Computed values

PBE gives FeCoAl2 (Fm-3m) a cell volume per atom of 11.7 Å3/atom.

rev-vdW-DF2 gives W3MoSe5Te3 (No. 156) (-1.5% biaxial strain in the (0001) plane, other dimensions held) an average nearest-neighbor distance of 2.604 Å, a distance from tellurium to the closest atom in its first coordination shell of 2.715 Å and a maximum first-shell bond length around tellurium of 2.724 Å.

PBEsol predicts that ZB GaAs (at 4 GPa) has a calculated minimum direct band gap of 0.800 eV. In the lab, GaAs (zincblende, F-43m) at ambient pressure shows a band gap of 1.4 eV.

LDA gives Fe3Co4PtNi4 (Pmm2) a heat of formation of -0.04 eV per atom.

PBE predicts that MgCu2Se2 (No. 115) (+1% uniaxial strain along [100]) has a cell volume per atom of 20.3 Å3/atom.

HSE06 predicts that GaBNP (Pmm2) (on the lattice of AlBNP) has a calculated band gap of 0.74 eV.

PBEsol predicts that KCo2In9 (No. 191) has a heat of formation of -0.12 eV per atom.

HSE06@PBE gives orthorhombic SnF2 (+2% uniaxial strain along [100], other dimensions held) a calculated band gap of 4.22 eV.

PBE predicts that BiRuO3 (No. 161) (-3.6% biaxial strain in the (0001) plane, other dimensions held) has a DOS within ~0.2 eV of E_F of 0.623 states/eV per atom, a strain-induced change in total energy of 51.92 meV/atom and an average in-plane stress (tensile positive) of -20.01 GPa.

PBE predicts that PbSi5N8 (No. 82) has a hole effective mass (harmonic mean over directions) of 1.280 m0.

PBEsol predicts that LaRu2Ge2 (No. 139) (-1% biaxial strain in the (110) plane) has a lattice strain Δd/d_0 of the (110) planes of 0.644 %.

PBEsol predicts that a freestanding sheet of Ge2CO2 (-3% biaxial strain in its plane) has an average nearest-neighbor distance of 1.818 Å, an out-of-plane distance between the outermost atoms of 4.311 Å, a distance from carbon to the closest atom in its first coordination shell of 1.910 Å and a maximum first-shell bond length around carbon of 1.910 Å.

PBEsol gives Hf2N2O (No. 139) (remark: doubtful) a cell volume per atom of 17.2 Å3/atom.

HSE06@PBE predicts that HfZrSi2O8 (No. 38) has a calculated band gap of 4.57 eV.

PBEsol predicts that pyrite PtP2 (+3% biaxial strain in the (001) plane) has a m_e* of 0.20 m0.

PBEsol gives In5AlN6 (P3m1) a cell volume per atom of 14.6 Å3/atom.

PBEsol predicts that Ca2GaSi (No. 38) has a heat of formation of -0.55 eV per atom.

PBEsol gives SiC (Imm2) a DOS within ~0.2 eV of E_F of 0.210 states/eV per atom.

PBEsol gives FeCoPdNi (No. 47) (-3% biaxial strain in the (100) plane) a magnetic moment per atom of 1.38 μB/atom. When unstrained Fe0.25Co0.25Ni0.25Pd0.25 (alloy, Fm-3m) is measured, the saturation moment per atom is 1.478 μB (magnetization isotherm at 50 K).

PBE predicts that TiPtSi (No. 62) (+1.6% biaxial strain in the (001) plane, other dimensions held) has a frequency of the lowest Γ-point optical mode (negative values denote imaginary frequencies) of 67.49 cm-1.

PBEsol predicts that o-Ni4B3 (-2% biaxial strain in the (001) plane) has a cell volume per atom of 8.0 Å3/atom. As measured, unstrained Ni4B3 (Pnma) has a volume of 8.36 Å³/atom (diffraction).

LDA predicts that a freestanding sheet of CdI2 (-2% biaxial strain in its plane) has a m_e* of 0.41 m0.

LDA predicts that a freestanding sheet of MoVSe4 has a DOS within ~0.2 eV of E_F of 0.648 states/eV per atom.

PBE predicts that a freestanding sheet of CdCl2 (+1% uniaxial strain in its plane, at right angles to a shortest lattice vector) has an ionisation energy of 8.04 eV.

PBEsol predicts that Sb3GaP4 (No. 8) has a density ρ of 5.450 g cm⁻³, an average nearest-neighbor distance of 2.539 Å, a b-axis lattice constant of 3.876 Å, a cell length c of 6.732 Å, a conventional-cell β of 104.1 deg and a mean distance between the antimony site and the 4 closest atoms of 2.690 Å.

PBEsol predicts that VW3CN3 (No. 156) has a heat of formation of -0.51 eV per atom.

PBEsol gives Na3Fe3PtO8 (No. 166) (remark: not the ground state) a calculated band gap of 0.00 eV.

r2SCAN gives MoSnS4 (No. 65) (at 1 GPa) a lattice parameter a of 8.006 Å, a b-axis lattice constant of 8.098 Å, a cell length c of 3.873 Å, a density ρ of 4.535 g cm⁻³, an average nearest-neighbor distance of 2.417 Å and a distance from sulfur to the closest atom in its first coordination shell of 2.370 Å.

WC predicts that BiInNi2O6 (No. 146) (remark: doubtful: it includes the strain energy of another functional's geometry) has a heat of formation of -1.06 eV per atom.

rVV10 predicts that Ga2AlB2N5 (Imm2) has a cell volume per atom of 9.1 Å3/atom.

SevenNet-l3i5 (machine-learned potential) gives Mg3CdZn2O6 (No. 156) a bulk modulus B of 114 GPa.

PBEsol gives K2ZrMoO6 (No. 123) (at 2 GPa) a DOS within ~0.2 eV of E_F of 0.111 states/eV per atom.